Simulation summary

crystal & space group & system & method & result & expt. \\
\hline
Sc3MoO6 & Ia-3, No. 206 & - & HSE06 & maximum local magnetic moment 1.71 μB; magnetisation μ_0M 0.00 T; energy of the lowest non-ferromagnetic order relative to the ferromagnetic state -9 meV per magnetic atom & - \\
Ba(BrO3)2 & Fdd2, No. 43 & - & r2SCAN & volume per atom 18 Å^3/atom & Ba(BrO3)2 (C2/c): volume = 17.99 Å³/atom (diffraction) \\
Rh2ZnH2 & I4/mmm, No. 139 & - & r2SCAN & D_calc 9.69 g/cc; ΔE vs. competing phases 5 meV/atom; cohesion energy 3.58 eV atom⁻¹; Fermi-level density of states 0.38 per eV per atom & - \\
TiSn2O4 & P42/mbc & - & r2SCAN & lattice thermal conductivity κ_a at 300 K from r2SCAN BTE calculations 2.14 W/mK; κ_L along b at 300 K (r2SCAN, phonon BTE) 2.14 W/mK; lattice thermal conductivity along the c axis at 300 K (BTE, r2SCAN) 5.74 W/mK; Λ_50 at 300 K (phonon BTE, r2SCAN) 24.7 nm; directionally averaged lattice thermal conductivity κ_l at 300 K for a monoisotopic composition (Peierls–Boltzmann equation, r2SCAN) 3.38 W/mK; τ_4ph⁻¹/τ_tot⁻¹ for heat-carrying modes (r2SCAN-BTE, T = 300 K) 13.0 % & - \\
wolframite InTaO4 & - & temperature: 300, mass of: In, mass: 69.7 & Boltzmann equation in r2SCAN, with In's mass set to 69.7 & relative coherence contribution to the lattice thermal conductivity at 300 K (BTE, r2SCAN, one element's mass changed) 2.92 %; four-phonon scattering fraction for heat-carrying modes at 300 K from the Boltzmann transport equation with r2SCAN and an altered atomic mass for one element 3.5 %; κ-weighted median phonon MFP at 300 K with mass substitution on one element (Boltzmann transport, r2SCAN meta-GGA) 56.0 nm; κ_ph,a (300 K, r2SCAN BTE, modified mass for one atomic species) 12.26 W/mK; r2SCAN lattice thermal conductivity κ_lat in the b direction at 300 K from the Boltzmann transport equation with one element's mass altered 9.13 W/mK; κ_ph ∥ c (300 K, phonon BTE, DFT-r2SCAN, modified mass for one element) 15.88 W/mK & - \\
Y4As3 & R-3m, No. 166 & - & optB86b-vdW & D_calc 5.24 g/cc; ΔE vs. competing phases 53 meV/atom; Fermi-level density of states 0.36 per eV per atom & - \\
D019 Ti3In & - & - & r2SCAN & volume per atom 18 Å^3/atom & - \\
NbMoS4 & R3m, No. 160 & - & rev-vdW-DF2 & formation energy -1.0 eV atom⁻¹ & - \\
defect chalcopyrite CdIn2Te4 & - & - & full matrix elements in PBEsol, on HSE06's bands & electron mobility calculated with full electron–phonon matrix elements 1000 cm²/(V s) & - \\
Hf2Mn & Fd-3m, No. 227 & - & r2SCAN & shear elastic modulus 61 GPa; Young modulus 152 GPa & - \\
CsSnSe3 & P-1 & - & r2SCAN+rVV10 & calculated electronic band gap 1.3 eV & - \\
fergusonite LuNbO4 & - & - & TASK & calculated difference between the minimum direct gap and the fundamental gap with the TASK functional 0.12 eV & - \\